First-principles data

GW (G0W0@HSE06) run on orthorhombic LaScO₃ [Pnma] finished: computed minimum direct band gap = 6.866 eV [lab value: band gap = 6.0 eV (onset of optical conductivity)]
r2SCAN run on Ge₃C [P-3m1] finished: formation energy per atom = 0.57 eV atom⁻¹
r2SCAN run on Ti4NbCo [P4/mmm], +6.75% shear strain between [001] and [100] (remark: doubtful: two programs disagree under PBEsol) finished: max. atomic spin moment m_s = 1.183 μB
HSE06 run on Zr₄InO₂Se [P-6m2] finished: computed E_g = 0.00 eV
HSE06 run on AlGa₃S₄ [C2] finished: computed E_g = 2.35 eV
r2SCAN run on MgCd3S4 [R3m] finished: wavenumber of the lowest-lying optical phonon at the Brillouin zone centre (negative if imaginary) = 34.44 1/cm, mean electronic dielectric constant ε_∞ = 4.985, long-wavelength refractive index n_∞ averaged over polarisation directions = 2.233
r2SCAN run on Cd₂SiO₄ [I-42d], in the Zn₂SiO₄ lattice (remark: without LO-TO splitting) finished: ω_max(Γ) = 1033 1/cm
PBEsol run on Mg₂HgGe [Fm-3m] finished: shear modulus (VRH average) = 34.13 GPa, polycrystalline Young's modulus (Hill) = 86.20 GPa, c11 = 120.1 GPa, c12 = 30.76 GPa, c44 = 28.48 GPa, Poisson's ratio ν_H in the Hill approximation = 0.263
PET-MAD-S 1.6 (machine-learned potential) run on rock salt TiN [Fm-3m], (111) plane strained biaxially by -2% finished: wavenumber of the lowest-lying optical phonon at the Brillouin zone centre (negative if imaginary) = 555.9 1/cm
r2SCAN run on PdAuAgIn₂ [P3m1], in the NiAuAgIn₂ lattice finished: mean distance to the closest neighbouring atom = 2.716 Å, mean Pd-site bond distance (CN = 11) = 2.854 Å
LAK run on ScAgAlSn [Pmmm] finished: D(E) averaged from about 0.2 eV below to about 0.2 eV above E_F = 0.312 states/eV per atom, avg. Fermi velocity v_F = 7.998 10⁵ m/s
r2SCAN run on La₂GaFeO₆ [R-3] (remark: not the ground state) finished: lattice parameter a = 5.568 Å, cell length c = 13.40 Å, mass density = 6.914 g cm⁻³, mean distance to the closest neighbouring atom = 2.067 Å
r2SCAN+D3(BJ) run on TiSnTaSe6 [P3m1] finished: volume per atom = 23.4 A^3/atom
r2SCAN run on CsCaLaCl₆ [P312] finished: formation energy per atom = -2.65 eV atom⁻¹
optB88-vdW run on Y2AlSi2 [Immm] finished: D(E) averaged from about 0.2 eV below to about 0.2 eV above E_F = 0.503 states/eV per atom
r2SCAN run on Sn₈SSe₆Te [Cmmm], in the Pb₈SSe₆Te lattice finished: mean distance to the closest neighbouring atom = 3.047 Å, mean Sn-site bond distance (CN = 6) = 3.100 Å